We ran r²SCAN+D3(BJ) on NaCl-type silver monochloride (biaxially strained by -1% in the (001) plane) and found that its average volume per atom is 20.6 Å³ per atom. Experiment gives unstrained AgCl (Fm-3m) a volume of 21.33 Å³/atom (diffraction).
We ran PW91 on Na3Li3CdBr8 (sodium lithium cadmium bromide) (C2/m, monoclinic) (biaxially strained by +1.5% in the (100) plane) and found that its conduction-band effective mass is 0.40 m_0.
We ran optB88-vdW on δ′-NbN (P63/mmc) and found that its Debye temperature derived from elastic moduli is 690.7 K. Experiment gives NbN (hexagonal epsilon-NbN, P63/mmc) a Debye temperature of 738 K (ceramic, 300 K, from elastic constants, ultrasonic interferometry).
We ran PBEsol on cubic Laves phase yttrium dialuminide and found that its formation energy is -0.55 eV atom⁻¹. When it is measured, the formation enthalpy is -160.4 kJ/mol (Calvet calorimetry).
We ran PBEsol on manganous sulfide (P6_3/mmc, hexagonal) (remark: not the ground state) and found that its magnetic moment per atom is 1.02 μB/atom.
When Sc2Ge2Te5 (P-3m1, trigonal) (at 6 gigapascals) is calculated with GW (G₀W₀@PBE), the theoretical E_g^dir is 0.580 eV.
We ran PET-OMat-S+D3(BJ) (machine-learned potential) on GaAlO3 (Cm) and found that its average volume per atom is 10.1 Å³ per atom.
We ran LDA+U on Cd2HgTe3 (cadmium mercury telluride) (I-4m2, tetragonal) and found that its average volume per atom is 33.3 Å³ per atom.